We ran r2SCAN on Hf3MgN4 in #166 and found that its volume per atom is 11.4 Å³ per atom.
When Cu3PSe4 in #121 is calculated with HSE06, the calculated smallest valence-to-conduction band separation at the same k-point is 1.01 eV and the calculated band gap in the presence of spin-orbit coupling is 0.88 eV. When Cu3PSe4 (Pmn21) is measured, the band gap is 1.35 eV (optical band gap).
When Ga2SiTe in I-42d is calculated with r2SCAN, the r2SCAN-BTE κl ∥ a at 300 K is 12.24 W m-1 K-1, the lattice thermal cond. κ_latt ∥ b (T = 300 K, r2SCAN, Boltzmann eq.) is 12.24 W m-1 K-1, the lattice thermal conductivity along the c axis at 300 K (BTE, r2SCAN) is 10.89 W m-1 K-1, the phonon mean free path at 50% cumulative lattice thermal conductivity at 300 K (BTE, r2SCAN) is 155.2 nm, the isotope-pure κph at T = 300 K, averaged over directions (BTE, r2SCAN) is 12.17 W m-1 K-1 and the r2SCAN BTE 4ph share of heat-carrying phonon scattering at T = 300 K is 9.5 %.
When chalcopyrite MgSiAs2 in #122 is calculated with HSE06, the calculated smallest valence-to-conduction band separation at the same k-point is 1.77 eV. When MgSiAs2 (I-42d) is measured, the optical gap is 1.83 eV (at an unstated temperature).
When Ba4KO5 in #71 is calculated with PBEsol, the E_form is -2.25 eV/atom.
We ran PBE0 on scheelite-type HfGeO4 and found that its volume per atom is 10.3 Å³ per atom. When it is measured, the volume is 10.34 Å³/atom (diffraction).
When Ba3SiO5 in #140 (gap: G0W0) is calculated with MPB, on r2SCAN with the gap of G0W0@r2SCAN, the shortest anomalous-dispersion wavelength λ_min of a waveguide is 569 nm.
We ran HSE06 on InHg2CuSe4 in #8 and found that its E_form is -0.43 eV/atom.
We ran r2SCAN+rVV10 on CaBi in P63/mmc and found that its volume per atom is 34.2 Å³ per atom.
When Sr2ZnOsO6 in I4/m is calculated with r2SCAN, with independent particles, the k_film(193 nm) is 0.85 and the film n at 193 nm is 2.30.
We ran r2SCAN+rVV10 on La2O2Te in #139 and found that its E_form is -3.34 eV/atom.
We ran r2SCAN on MgTe in #216 and found that its piezoelectric d coefficient for hydrostatic loading is 0.0 pC/N, its largest shear piezoelectric strain constant is 6.3 pC/N and its largest squared coupling factor of the thickness-shear mode is 1.2 %.
We ran r2SCAN on Fe3Pt in Fm-3m and found that its calculated energy gap is 0.00 eV.
We ran r2SCAN on the Fe8Mn(210) surface in #139 and found that its γ_surf is 2.51 J/m^2.
We ran r2SCAN on Tl2Cs4O in #166 and found that its spectral width of the transparent region above the lowest plasmon frequency is 0.00 eV, its spectral bandwidth of optical hyperbolicity is 0.00 eV, its chroma C* is 23, its L* is 74, its a* (+ red, − green) is 0.00 and its b* component in CIE L*a*b* color space is 23.
We ran spin-polarised G0W0@r2SCAN+U on VTi2O5 in #15 (start: r²SCAN+U) and found that its energy of the lowest unoccupied d state above the CBM (G0W0 from r2SCAN+U) is 0.00 eV.
When Sc2InS in P63/mmc is calculated with r2SCAN+rVV10, for the best-conducting or the mean polarisation (remark: above a zero of ε1 at 1.02 eV that is too damped to count), the lowest plasmon excitation energy (polarization-averaged or polarized along the best-conducting direction) is 7.31 eV.
When AlScCaSiO6 in #14 is calculated with r2SCAN, the E_form is -3.45 eV/atom.
When InCu2Te3 in #9 is calculated with r2SCAN+rVV10 (remark: without scattering by electrons; metallic, and in good metals electrons carry most of the heat; the lattice part leaves out scattering by electrons, so may be too high), the r2SCAN-BTE κl ∥ a at 300 K is 8.59 W m-1 K-1, the lattice thermal cond. κ_latt ∥ b (T = 300 K, r2SCAN, Boltzmann eq.) is 8.21 W m-1 K-1, the lattice thermal conductivity along the c axis at 300 K (BTE, r2SCAN) is 8.44 W m-1 K-1, the isotope-pure κph at T = 300 K, averaged over directions (BTE, r2SCAN) is 8.51 W m-1 K-1 and the r2SCAN-BTE phonon thermal conductivity at 300 K, maximised over all directions is 8.59 W m-1 K-1.
When PdTlF6 in #2 is calculated with r2SCAN+rVV10, the E_form is -1.73 eV/atom.
We ran LDA on Zn4Ca2Sr in #71 and found that its E_form is -0.23 eV/atom.
We ran HSE06 with spin-orbit coupling on PtAs in P21/c and found that its HSE06 band gap including spin–orbit coupling is 0.00 eV and its E_inv (HSE06, negative for inverted bands) is 0.33 eV.
When ZnRh5Sc2B2 in #127 is calculated with r2SCAN with the coupling to phonons, the γ (r2SCAN, with SOC correction if any) is 13.48 mJ/(mol K²).
When ScZn12 in I4/mmm is calculated with phonons alone in r2SCAN, at 300 K, the electron mean free path λ at 300 K (r2SCAN, with any SOC correction) is 15.4 nm and the ρph(300 K) is 10.58 μΩ·cm.
When Na3B7O12 in #2 is calculated with r2SCAN, the r2SCAN-BTE κl ∥ a at 300 K is 1.73 W m-1 K-1, the lattice thermal cond. κ_latt ∥ b (T = 300 K, r2SCAN, Boltzmann eq.) is 1.92 W m-1 K-1, the lattice thermal conductivity along the c axis at 300 K (BTE, r2SCAN) is 1.90 W m-1 K-1, the phonon mean free path at 50% cumulative lattice thermal conductivity at 300 K (BTE, r2SCAN) is 8.1 nm, the isotope-pure κph at T = 300 K, averaged over directions (BTE, r2SCAN) is 1.85 W m-1 K-1 and the r2SCAN BTE 4ph share of heat-carrying phonon scattering at T = 300 K is 16.9 %.
When TiCu2Te3 in #12 (gap: HSE06, wavelength: 248, period: 100, width: 30, height: 200) is calculated with r2SCAN+rVV10, with independent particles, the film n at 248 nm is 2.52 and the k_film(248 nm) is 1.66.
When the VTiB3(170) surface in #63 is calculated with r2SCAN, the vacuum work function is 4.62 eV.
When Y4Al4O11 in P1 is calculated with r2SCAN, the r2SCAN-BTE κl ∥ a at 300 K is 9.28 W m-1 K-1, the lattice thermal cond. κ_latt ∥ b (T = 300 K, r2SCAN, Boltzmann eq.) is 7.57 W m-1 K-1, the lattice thermal conductivity along the c axis at 300 K (BTE, r2SCAN) is 10.41 W m-1 K-1, the phonon mean free path at 50% cumulative lattice thermal conductivity at 300 K (BTE, r2SCAN) is 97.9 nm, the isotope-pure κph at T = 300 K, averaged over directions (BTE, r2SCAN) is 9.09 W m-1 K-1 and the r2SCAN BTE 4ph share of heat-carrying phonon scattering at T = 300 K is 3.0 %.
We ran r2SCAN+rVV10 on Co2AsTe2 in P63/mmc and found that its shear modulus of elasticity is 30 GPa and its elastic modulus is 77 GPa.
When Ti2YO5 in #59 is calculated with r2SCAN, the volume per atom is 12.7 Å³ per atom.
When the Al4ZnNi(001) surface in #140 (spin-paired calculation) is calculated with r2SCAN, the vacuum work function is 4.29 eV.
We ran r2SCAN on Al3CuAs2Se2 in #115 and found that its shear modulus of elasticity is 37 GPa and its elastic modulus is 95 GPa.